Task: estimate the LDA result for MgYPt2Si2 (P-3m1).
Answer: atomic volume 16.7 Å³/atom

Q: What does TM give for zinc-blende HgSe (F-43m)?
A: The atomic volume is 29.3 Å³/atom.
Experimentally, it has a volume of 27.98 Å³/atom (diffraction).

Q: What does HSE06 give for Cd5S3Te2 (I-4m2, tetragonal)?
A: The atomic volume is 29.1 Å³/atom.

Task: estimate the PET-MAD-S 1.6 (machine-learned potential) result for Ag2Rh5 (I4/mmm, tetragonal).
Answer: atomic volume 14.7 Å³/atom

Q: What does HSE06 give for SrCu4P2 (R-3m, rhombohedral)?
A: The atomic volume is 16.0 Å³/atom.

Task: estimate the r2SCAN result for K2TiCl2I4 (C2/m, monoclinic).
Answer: atomic volume 35.9 Å³/atom

Q: What does r2SCAN give for CoPtSi2 (Pmc2_1, orthorhombic)?
A: The atomic volume is 13.2 Å³/atom.

Task: estimate the MACE-MPA-0 (machine-learned potential) result for ScPtAgIn (F-43m, cubic).
Answer: atomic volume 18.7 Å³/atom

Q: What does LDA give for MgZrRuAg (P4mm, tetragonal)?
A: The atomic volume is 16.9 Å³/atom.

Task: estimate the PET-MAD-S 1.6 (machine-learned potential) result for WV2C3 (Cm, monoclinic).
Answer: atomic volume 9.6 Å³/atom

Q: What does PET-MAD-S 1.6 (machine-learned potential) give for BaAs2 (C2/c, monoclinic) (remark: doubtful: it relaxed to a cell whose proportions differ from the given one's by over 8%)?
A: The atomic volume is 29.0 Å³/atom.
In experiments on BaAs2 (Pc), the volume is 28.99 Å³/atom (diffraction).

Task: estimate the r2SCAN+D3(BJ) result for H5NF2 (Imm2, orthorhombic).
Answer: atomic volume 8.4 Å³/atom
As measured, H5NF2 (Pmna) has a volume of 7.87 Å³/atom (diffraction).

Q: What does Stillinger-Weber (force field) give for Cd3Zn2Te5 (Imm2)?
A: The atomic volume is 31.6 Å³/atom.

Q: What does TM give for Zr3Ti3AgIn (R3, rhombohedral)?
A: The atomic volume is 19.3 Å³/atom.

Task: estimate the PBEsol result for Ba2CoAgN (P4/mmm).
Answer: atomic volume 22.8 Å³/atom

Q: What does HSE06+D3(BJ) give for TaBTe (R-3m)?
A: The atomic volume is 15.6 Å³/atom.

Q: What does LDA give for K2MgSiTe4 (I-4)?
A: The atomic volume is 33.6 Å³/atom.

Q: What does HSE03 give for CoNi3 (C2/m, monoclinic) (remark: doubtful: the cell isn't fully relaxed)?
A: The atomic volume is 11.7 Å³/atom.

Task: estimate the r2SCAN-L result for Cs5HF4 (C2/m).
Answer: atomic volume 27.6 Å³/atom

Q: What does rSCAN give for Ir2ZnAl (Fm-3m, cubic)?
A: The atomic volume is 13.5 Å³/atom.

Q: What does PET-OMAD-S (machine-learned potential) give for CdBe2S2Se (Imm2, orthorhombic)?
A: The atomic volume is 17.9 Å³/atom.

Task: estimate the OFR2 result for La3Tl3Se2STe3 (Cm, monoclinic).
Answer: atomic volume 33.3 Å³/atom

Task: estimate the MACE-MPA-0 (machine-learned potential) result for CrW2Ni9 (P-3m1, trigonal).
Answer: atomic volume 11.8 Å³/atom

Task: estimate the PBEsol result for BaCuZnAl (R3m).
Answer: atomic volume 23.2 Å³/atom